First-principles data

## lead tetraborate (space group Pmn21)
DD-RSH-CAM with spin-orbit coupling results
computed bandgap energy: 6.37 eV

## ZnIn2GeN4 (space group Pc)
DFT-r2SCAN results
enthalpy of formation: -0.20 eV atom⁻¹

## YBiO3 (space group P4/nmm)
DFT-r2SCAN results
net magnetic moment μ: 0.00 Bohr magnetons per atom

## ScZr2Ni2 (space group C2/m), (20-3) surface plane, without spin polarization
DFT-r2SCAN results
E_vac − EF: 3.28 eV

## Sr5Bi3O (space group I4/mcm), (100) surface
RPBE results
nitrogen adsorption energy calculated with the RPBE functional: 0.84 eV

## Sc2GeSe (space group Cmcm)
DFT-r2SCAN results
enthalpy of formation: -1.39 eV atom⁻¹

## NdAlF6 (space group R-3)
DFT-r2SCAN results
average volume per atom: 10.9 Å³ per atom

## Hf4Cu3Sb (space group I4/mmm)
DFT-r2SCAN results
calculated density: 10.86 g/cc
energy above the lowest-energy combination of other phases: 166 meV/atom
crystal binding energy relative to isolated atoms: 5.13 eV atom⁻¹
total DOS at the Fermi energy: 0.54 per eV per atom

## Mo12C (space group P4/nmm)
DFT-r2SCAN results
enthalpy of formation: 0.00 eV atom⁻¹

## MgSn2F10·2H2O (space group P-1)
r²SCAN+rVV10 results
average volume per atom: 10.8 Å³ per atom

## Ta3W2Sb (space group P4/nmm)
r²SCAN+rVV10 results
bulk modulus B: 122 GPa

## Ni3Ga2Ge3O12 (space group C2/m)
DFT-HSE06 results
highest magnetic moment on any atom: 1.70 μB
μ0M: 0.00 T

## gallium tantalate (space group I41md)
PBE0 results
average volume per atom: 10.8 Å³ per atom

## LiGaO2 (space group Pna21)
r²SCAN+rVV10 results
average volume per atom: 10.6 Å³ per atom
lab value: volume = 10.75 Å³/atom (diffraction)

## magnesium telluride (space group P42/mnm)
r²SCAN+rVV10 results
average volume per atom: 34.8 Å³ per atom
lab value: MgTe (P63mc): volume = 33.00 Å³/atom (diffraction)

## SnV2Br6 (space group P2/m)
DFT-r2SCAN results
highest magnetic moment on any atom: 2.51 μB
μ0M: 0.00 T
magnetic energy difference ΔE = E_other − EFM (lowest-energy other order): -95 meV per magnetic atom

## RhGe (space group Pnma)
DFT-r2SCAN results
rigidity modulus: 62 GPa
Young's modulus: 165 GPa

## ScZr3N5 (space group Cm), (101) surface plane
DFT-r2SCAN results
surface energy: 1.40 J/m^2

## Zr20Pd3Ge9 (space group P63/mcm)
DFT-r2SCAN results
bulk modulus B: 128 GPa

## W4Si11N20 (space group P-3m1)
DFT-r2SCAN results
average volume per atom: 10.3 Å³ per atom

## LaZr4Ru3Sn (space group P4/nmm)
DFT-PBEsol results
rigidity modulus: 46 GPa
Young's modulus: 121 GPa

## MgZnO2 (space group R-3m)
DFT-HSE06 results
computed bandgap energy: 4.47 eV
lab value: Mg0.5Zn0.5O (alloy): band gap = 4.5 eV (film)

## Er3Zn4Si4 (space group Immm)
DFT-r2SCAN results
average surface energy γ_avg of the Wulff particle: 1.18 J/m^2
degree of flatness of the equilibrium particle shape: 1.07
degree of elongation of the equilibrium particle shape: 1.01
particle sphericity from the Wulff construction: 0.93
ΔEf (5 nm particle): -0.406 eV atom⁻¹

## GaAl3O6 (space group Pc), F_i defect
r²SCAN, against HSE06's band edges results
donor ionization energy: 3.05 eV
acceptor energy level EA measured from the top of the valence band: 3.21 eV
depth ΔE of the deepest defect level from the closer of Ec and Ev: 3.05 eV

## Cu2VBr5 (space group I4/m)
DFT-r2SCAN results
average volume per atom: 24.0 Å³ per atom

## Li2CdSiTe3Se (space group Cm)
HSE06+D3 results
enthalpy of formation: -0.67 eV atom⁻¹

## NbInSi (space group P4/nmm)
DFT-r2SCAN results
enthalpy of formation: -0.14 eV atom⁻¹

## samarium triiodide (space group Cmcm)
DFT-HSE06 results
remark: 4f levels left out
computed bandgap energy: 2.53 eV

## PbThO4 (space group C2/c)
HSE06+D3 results
net magnetic moment μ: 0.00 Bohr magnetons per atom

## CrZr15O7N17 (space group P1)
DFT-r2SCAN results
enthalpy of formation: -2.19 eV atom⁻¹

## TlTaF6 (space group R-3)
DFT-r2SCAN results
average volume per atom: 16.3 Å³ per atom

## Pd2AuIn (space group I4/mmm)
DFT-r2SCAN results
net magnetic moment μ: 0.00 Bohr magnetons per atom